Calculated properties

We ran r²SCAN on a neutral Al vacancy (site 2 of 2) in Al4TaNb3O16 (Immm) (24-atom cell) and found that its average outward displacement of the defect's nearest neighbors is 0.220 Å and its largest host-atom relaxation distance is 0.355 Å.
When hcp copper is calculated with r²SCAN, the V/N is 11.5 Å³ per atom. In experiments on Cu (Fm-3m), the volume is 11.83 Å³/atom (diffraction).
We ran LDA on v_Al^{0} in AlAs (aluminum arsenide) (54-atom cell, Al-rich) (remark: doubtful: it includes the strain energy of another functional's geometry) and found that its defect formation energy is 4.22 eV.
We ran HSE06 on YScN2(100) surface (P4/nmm, no. 129) (8.4 Å film) and found that its CBM depth below vacuum is 2.46 eV.